| Crystal | Symmetry | System | Functional | Remark | Result | observed |
|---|---|---|---|---|---|---|
| Mg2V2O7 | C2/m | - | GGA-PBEsol | - | bulk elastic modulus 111 GPa | - |
| BeZnSi2Sb2P2 | No. 5 | - | PET-OMat-S (machine-learned potential) | - | bulk elastic modulus 67 GPa | - |
| LiSbSe2 | No. 166 | - | PET-OMat-S+D3(BJ) (machine-learned potential) | - | E_f -0.67 eV/atom | - |
| ScTlSSe | No. 187 | - | SevenNet-l3i5 (machine-learned potential) | - | G_H 20.61 GPa; E_VRH 53.39 GPa; second-order elastic constant C11 76.33 GPa; second-order elastic constant C12 29.10 GPa; second-order elastic constant C13 27.21 GPa; second-order elastic constant C33 71.23 GPa | - |
| AuCu | No. 141 | - | EAM (force field) | - | atomic volume 14.1 A^3/atom | AuCu (P4/mmm): volume = 14.39 Å³/atom (diffraction) |
| Nb2VMn3 | P4/mmm | +2% biaxial strain in the (110) plane | HSE | - | computed band gap 0.00 eV | - |
| NbIrCo | No. 194 | - | HSE | - | computed band gap 0.00 eV | - |
| SrCuAgSiSSe3 | No. 1 | keeping the SrCuAgGeSSe3 lattice | GGA-PBEsol | without LO-TO splitting | highest optical phonon frequency at Γ 471 cm-1 | - |
| HfTiZnIn | No. 99 | - | HSE | without LO-TO splitting | highest optical phonon frequency at Γ 218 cm-1 | - |
| VNi5 | No. 216 | - | r²SCAN | without LO-TO splitting | highest optical phonon frequency at Γ 489 cm-1 | - |
| TaCo5 | No. 65 | keeping the TaRh5 lattice | GGA-PBEsol | without LO-TO splitting | highest optical phonon frequency at Γ 172 cm-1 | - |
| In2SnSTe2 | No. 156 | keeping the In2GeSTe2 lattice | HSE | - | computed band gap 0.00 eV | - |
| Sc2ZrPdCu2Al3 | No. 38 | - | r²SCAN | - | E_f -0.61 eV/atom | - |
| BSe | R-3m | - | HSE06+D3 | - | computed smallest direct gap 4.034 eV | - |
| Ag2Bi2O2SSe | P4mm | - | GGA-PBEsol | - | average electron effective mass 0.18 mₑ | - |
| AuAsTe4 | No. 12 | uniaxially strained by -1.5% along [100] | MACE-MPA-0 (machine-learned potential) | without LO-TO splitting | highest optical phonon frequency at Γ 146 cm-1 | - |
| ZrVS4 | No. 10 | - | HSE06+D3(BJ) | - | atomic volume 19.1 A^3/atom | - |
| MgO | Fm-3m | - | WC | - | computed band gap 4.72 eV | band gap = 7.8 eV (direct) |
| CsCa2TaO5 | No. 71 | - | r²SCAN+D3(BJ)-ATM | - | lowest optical-branch frequency at the BZ center (negative for an imaginary mode) 88.44 cm-1; average ε_∞ 3.915; isotropically averaged refractive index n(λ → ∞) 1.979 | - |
| B19 VPt | - | uniaxially strained by +1.6% along [010] | MACE-MPA-0 (machine-learned potential) | without LO-TO splitting | highest optical phonon frequency at Γ 213 cm-1 | - |
| BaLaPd2P2 | No. 164 | pressure: 3 GPa | optB86b-vdW | - | electronic density of states near the Fermi level (within about 0.2 eV) 0.268 states/eV per atom | - |
| LaNi2As2 | I4/mmm | +0.75% biaxial strain in the (001) plane | r²SCAN | - | lowest optical-branch frequency at the BZ center (negative for an imaginary mode) -30.93 cm-1 | - |
| ZnGa2O4 spinel | - | uniaxially strained by -1.5% along [110] | B1WC | - | computed band gap 4.07 eV | - |
| HfSnPtSe6 | No. 146 | -2.4% isotropic strain within the (0001) plane | vdW-DF3-opt2 | - | E_strained − E_unstrained 10.19 meV/atom; avg. in-plane stress (+ = tension) -2.637 GPa | - |
| B2PSb | No. 160 | uniaxially strained by +1.5% along [0001] | r²SCAN | - | lowest optical-branch frequency at the BZ center (negative for an imaginary mode) 86.56 cm-1; direction-averaged lattice contribution to the thermal conductivity at room temperature 105.9 W/m·K; lattice thermal conductivity perpendicular to the c axis at room temperature 137.9 W/m·K; κ_l,avg (300 K, no isotope scattering) 126.3 W/m·K | - |
| CdS | R3m | - | GGA-PBEsol | - | atomic volume 24.7 A^3/atom | CdS (F-43m): volume = 24.81 Å³/atom (diffraction) |
| CoPt8 | I4/mmm | - | PBEsol+SOC | - | computed band gap 0.00 eV | - |
| CaSr3S4 | P4/mmm | +3% biaxial strain in the (100) plane | GGA-PBEsol | - | atomic volume 26.7 A^3/atom | - |
| LaSiAl | No. 194 | - | GGA-PBEsol | - | ρ(300 K) 28.6 uOhm cm | - |
| Nb3TiC2N2 | No. 25 | - | GGA-PBEsol | - | lowest optical-branch frequency at the BZ center (negative for an imaginary mode) 131.1 cm-1 | - |
| W2RhCu | No. 139 | - | r²SCAN | - | atomic volume 14.2 A^3/atom | - |
| RbCu3O2 | No. 164 | - | MACE-MPA-0 (machine-learned potential) | without LO-TO splitting | highest optical phonon frequency at Γ 576 cm-1 | - |